CeRh3C (Pm-3m): theory against experiment

Band gap. Calculations give 0.00 eV with r2SCAN meta-GGA. Experiment gives 0 eV (a metal, no gap).